Calculated properties

Calculations on WC-type tantalum monocarbide with BLYP yield a volume of 12.0 Å³/atom. When TaC (Fm-3m) is measured, the volume is 11.04 Å³/atom (diffraction).

Calculations on monoclinic SiGeO4 (No. 14) (biaxially strained by +0.75% in the (001) plane) with DFT-r2SCAN yield a volume of 8.6 Å³/atom.

Calculations on wurtzite CdSe (P63mc) with DFT-PBE yield a volume of 29.8 Å³/atom. As measured, it has a volume of 28.05 Å³/atom (diffraction).

Calculations on rhombohedral ZrTa4C5 (No. 166) with SevenNet-l3i5 (machine-learned potential) yield a volume of 11.6 Å³/atom.

With SevenNet-l3i5 (machine-learned potential), we obtain for trigonal Mo7CrN8 (No. 156) a volume of 10.0 Å³/atom.

Calculations on rhombohedral Si2CGe (No. 160) with PBE+D3 yield a volume of 16.0 Å³/atom.

With RPBE, we obtain for trigonal Zn2SSe (No. 156) (biaxially strained by +0.75% in the (0001) plane) a volume of 22.9 Å³/atom.

With PET-MAD-S 1.6 (machine-learned potential), we obtain for rhombohedral Li7TaO6 (No. 146) (uniaxially strained by +1.5% along [0001]) a volume of 9.2 Å³/atom.

Calculations on orthorhombic ReSnS2Te2 (No. 44) (biaxially strained by +1% in the (100) plane) with DFT-r2SCAN yield a volume of 28.5 Å³/atom.

Calculations on trigonal Ge2SbBiTe5 (No. 156) with DFT (LDA) yield a volume of 28.5 Å³/atom.

With r2SCAN+D3(BJ)-ATM, we obtain for cubic SnHfO4 (No. 216) a volume of 29.3 Å³/atom.

Calculations on face-centered cubic elemental antimony with MACE-MPA-0 (machine-learned potential) yield a volume of 27.1 Å³/atom. When it is measured, the volume is 24.49 Å³/atom (diffraction).